Computed values

At the DFT-r2SCAN level, Pa4HfV4Si3O28 (R3) shows a formation energy of -3.13 eV/atom.
At the DFT-HSE06 level, Cu2TiO3 (P6_3/mmc) shows a theoretical band gap of 3.75 eV.
According to r2SCAN+rVV10, AlSeI (Pnma) has a bulk modulus of 18 GPa.
Experiment gives MoO3 (Pnma) a formation enthalpy of -745.3 kJ/mol (298 K, Kubaschewski thermochemical tables). At the DFT-r2SCAN level, molybdic anhydride (P6_3cm) shows a formation energy of -2.06 eV/atom.
At the r2SCAN+rVV10 level, Hf2Si2Te3S4 (P-1) shows a formation energy of -0.99 eV/atom.
At the r2SCAN+rVV10 level, Mo3Sb4Te3 (Im-3m) shows a bulk modulus of 114 GPa.
At the DFT-r2SCAN level, LiCu15InB15S32(110) surface (P-4) shows a surface energy of 0.34 J/m2.
At the HSEsol level, BaY2MgAl2Hf2O12 (I-42d) shows a volume of 12.6 Å³/atom.
According to r2SCAN+rVV10, Li4CuGa2SbS8(010) surface (Pmn2_1) has a surface energy of 0.37 J/m2.
At the DFT-r2SCAN level, KYTh2O6 (P-3m1) shows a volume of 15.8 Å³/atom.
At the DFT-r2SCAN level, RaPdSi (P2_1/c) shows a volume of 27.4 Å³/atom.
At the r2SCAN with the RPA's correction level, V_Pt× in CsCl-type PtAl shows an energy of a vacancy of Pt with the RPA's correction of 1.16 eV.